Compound & Space group & observed & Functional & Result \\
\hline
CaErTe2 & R-3m & - & anisotropic Eliashberg theory in r²SCAN & superconducting temperature by anisotropic Eliashberg theory in r2SCAN 0.0 K \\
NbTaB(0 4 1) slab & Cmcm & - & r²SCAN+rVV10 & work function 4.98 eV \\
Bi2CaTe4 & R-3m & - & HSE06 & formation energy -0.69 eV/atom \\
AuSiP & R3m & - & HSE06 with spin-orbit coupling where it matters, averaged at 300 K, over all directions & mean hole mass in HSE06 0.69 mₑ \\
β-NaFeO2-type lithium gallium diselenide(1 0 0) slab & - & - & r²SCAN & surface energy 0.44 J/m2 \\
calcium magnesium nitride & P-3m1 & band gap 3.2 eV (trigonal P-3m1, powder, 300 K, diffuse reflectance) & evGW0 from r²SCAN & least direct gap by evGW0 3.92 eV \\
CuAu-ordered Ga2SbAs & P-4m2 & - & HSEsol, of the electrons alone, at long wavelengths & birefringence 0.032; refractive index 3.577 \\
ZnCu2SiSe2S2 & C2 & - & an optimally tuned hybrid with spin-orbit coupling & calculated band gap 2.25 eV \\